| formula | space group | theory | result | observed |
|---|---|---|---|---|
| Ba₂Al₆S₁₁ | P1, triclinic | HSEsol | theoretical band gap 3.66 eV | - |
| Ba₃MnPdO₅ | C2/c, monoclinic | DFT-HSE06 | theoretical band gap 1.26 eV | - |
| CoHf(BO3)2 | R-3 | DFT-PBE | theoretical lowest direct bandgap 0.78 eV | - |
| Tl2CdSnSe4 | I-42m | HSEsol | theoretical band gap 0.96 eV | band gap = 1.39 eV (optical) |